Formula, Symmetry, System, Theory, Remark, Electron effective mass [m_e], experiment
Ba2SeO, P4/mmm, -, DFT-PBEsol, -, 0.40, -
CsSbF6 (caesium hexafluoroantimonate), R-3, -, DFT-PBEsol, -, 0.87, -
GaAlP2, P-4m2, "(001) biaxial strain, ε = -1%", DFT (r2SCAN), -, 0.46, -
sphalerite (zinc(II) sulfide), -, at 3 GPa, DFT (r2SCAN), -, 0.20, "ZnS (zincblende, F-43m) at ambient pressure: electron mass 0.34 m_e (average mass at zone centre)"
CuInS2 (copper indium disulfide), R-3m, -, DFT-PBEsol, doubtful, 0.21, CuInS2 (I-42d): electron mass 0.16 m_e
ScAlN2, P-4m2, +0.75% biaxial strain in the (100) plane, DFT (LDA), -, 0.62, -
GaAlSb2, P-4m2, "(001) biaxial strain, ε = +1.2%", DFT-PBEsol, doubtful, 0.11, -
wurtzite boron monophosphide, -, -, DFT-PBEsol, -, 0.34, "BP (zincblende, F-43m): electron mass 0.67 m_e (300 K)"
InAl3P4, R3m, -, DFT (LDA), -, 0.33, -
wurtzite MgSe, P63mc, "+2% biaxial strain in the (0001) plane, other dimensions held", GLLB-SC, -, 0.24, -
B3 aluminium arsenide, -, "(110) biaxial strain, ε = -0.8%", WC, doubtful: the result may have an error that comes from the set-up or the analysis, 0.31, "unstrained AlAs (F-43m): electron mass 0.71 m_e (density-of-states, X minimum)"
TiSi3C4, P-4m2, "(001) biaxial strain, ε = -2%", DFT-PBEsol, doubtful, 0.72, -
InAlP2, P3m1, "(0001) biaxial strain, ε = -0.8%", DFT-PBEsol, -, 0.36, -
GaAl2BN4, I-42m, -, DFT (LDA), -, 0.38, -
CdZnS2, P-4m2, -, DFT-PBE, -, 0.15, -
3C-carborundum, F-43m, "biaxially strained by +3% in the (110) plane, cell otherwise fixed", revPBE+D3, -, 0.31, "unstrained SiC (zincblende, F-43m): electron mass 0.31 m_e"